Calculated properties

Formula, Symmetry, System, Method, Remark, Result, experiment
Pb3SnTi2O9, Cm, -1% uniaxial strain along [010], DFT-LDA, -, b 5.499 angstrom, -
Sn3MgO4, Cm, -, PBE+D3(BJ), -, b 4.363 angstrom; unit-cell edge length c 11.50 angstrom; crystal density 5.781 g/cm³; mean NN distance 2.099 angstrom; lattice parameter β (conventional cell) 99.79 degrees; smallest first-neighbour distance of oxygen 1.970 angstrom, -
Sn8CuAu, C222, -, DFT (PBE), -, b 11.72 angstrom, -
Cu3GeO4, Cm, -, rev-vdW-DF2, -, b 3.907 angstrom; unit-cell edge length c 8.906 angstrom; crystal density 6.051 g/cm³; mean NN distance 1.935 angstrom; lattice parameter β (conventional cell) 107.6 degrees; longest center-to-vertex distance in the Ge coordination polyhedron 2.113 angstrom, -
Sn4Pt, Ccce, -, DFT (r2SCAN), -, b 11.46 angstrom; crystal density 9.305 g/cm³; mean NN distance 2.801 angstrom; smallest first-neighbour distance of tin 2.801 angstrom; longest center-to-vertex distance in the Sn coordination polyhedron 2.814 angstrom, "a = 6.404, b = 11.309, c = 6.365 Å (single crystal, 100 K, single-crystal X-ray diffraction, on the paper's own axes)"
RbOH, Cmcm, +2% (001) biaxial strain, DFT (PBE), doubtful, b 12.71 angstrom; longest center-to-vertex distance in the Rb coordination polyhedron 3.382 angstrom, -
HfGeSi4O12, C2, P = 6 GPa, DFT (PBEsol), -, b 4.635 angstrom; unit-cell edge length c 10.85 angstrom; crystal density 4.379 g/cm³; mean NN distance 1.653 angstrom; smallest first-neighbour distance of oxygen 1.616 angstrom; ΔV/V -17.02 %, -
PbO, Pmn2_1, -, PBE+D3(BJ), doubtful, b 5.950 angstrom; unit-cell edge length c 3.593 angstrom; average distance from the Pb site to its 3 nearest neighbors 2.345 angstrom, -